{"formula": "Co2Pt3", "sg": "Fmmm", "xc": "DFT (r2SCAN)", "average volume per atom [Å3/atom]": 14}
{"formula": "D019 Fe3Ga", "sg": "P63/mmc", "case": "Ag atom occupying a Fe lattice site, 8.33% Ag", "xc": "DFT (r2SCAN)", "average DOS within approximately ±0.4 eV of the Fermi level [states/eV per atom]": 0.602, "degree of spin polarisation around EF [%]": -42.02, "total magnetic moment per cell [μB]": 28.39, "maximum local spin moment [μB]": 2.784}
{"formula": "BaO2 (barium peroxide)", "sg": "Cmce", "xc": "SevenNet-l3i5 (machine-learned potential)", "ΔHf [eV/atom]": -1.8, "experiment": "BaO2 (I4/mmm): formation enthalpy -634.3 kJ/mol (single crystal, 298 K)"}
{"formula": "UFeSi", "sg": "Pnma", "case": "(010) face, 7.7 Å film", "xc": "DFT (r2SCAN)", "remark": "doubtful", "surface formation energy [J m-2]": 1.8}
{"formula": "B4CO4", "sg": "I-4", "xc": "DFT (PBEsol)", "K0 [GPa]": 258}
{"formula": "Co3Cu4", "sg": "Imm2", "case": "(010) face, 8.9 Å film", "xc": "DFT (PBEsol)", "magnetization M [μB/atom]": 0.7}
{"formula": "MgScSnN3", "sg": "Cc", "case": "C substituting for N (next to 1 Mg, 2 Sc and 1 Sn), 1 in 24", "xc": "hybrid DFT (HSE06)", "length of lattice vector a [Å]": 10.47, "lattice constant b [Å]": 6.026, "lattice constant c [Å]": 5.359, "avg. dopant–NN distance (4 neighbors) [Å]": 2.189, "change in average atomic volume [%]": 0.564}
{"formula": "Ti3Ir2NiAl3", "sg": "P-62m", "case": "Si atom occupying an Al lattice site, 1 in 9", "xc": "DFT (PBEsol)", "substitution energy E_sub [eV]": -0.4}
{"formula": "RuSn2", "sg": "I4/mcm", "xc": "DFT (r2SCAN)", "average volume per atom [Å3/atom]": 20, "experiment": "volume 19.37 Å³/atom (diffraction)"}
{"formula": "GeBiSbTe4", "sg": "C2/m", "xc": "DFT (LDA)", "electron effective mass m* [m₀]": 0.09}
{"formula": "Zr3NbPd2", "case": "slab model of the (110) surface, about 10 Å thick ({110} on the underlying cubic axes), with Pt for the outermost Pd", "xc": "WC", "average DOS within approximately ±0.2 eV of the Fermi level [states/eV per atom]": 1.240}
{"formula": "Cs2NaInBr6", "sg": "Fm-3m", "case": "neutral interstitial O, 30-atom cell", "xc": "hybrid DFT (HSE06)", "calculated largest Eg near the Fermi energy [eV]": 3.219, "calculated energy gap between occupied and unoccupied states [eV]": 3.219}
{"formula": "Cr2AgS4", "sg": "C2/m", "xc": "HSE12", "maximum local spin moment [μB]": 2.886}
{"formula": "InAl3AsSb3", "sg": "Pm", "case": "neutral vacancy on the Sb sublattice (next to 2 Al and 2 In), 32-atom cell", "xc": "r2SCAN+D4", "remark": "doubtful", "total magnetic moment per cell [μB]": 0.147, "maximum local spin moment [μB]": 0.018}
{"formula": "Na2InBiI6", "sg": "R3", "case": "Hf atom occupying a Bi lattice site, 1 in 4", "xc": "DFT (PBEsol)", "substitution energy E_sub [eV]": -0.9}
{"formula": "NiCu4", "case": "slab model of the (110) surface, about 8 Å thick ({210} on the underlying cubic axes), with Ir for the outermost Cu", "xc": "DFT (PBEsol)", "magnetization M [μB/atom]": 0.3}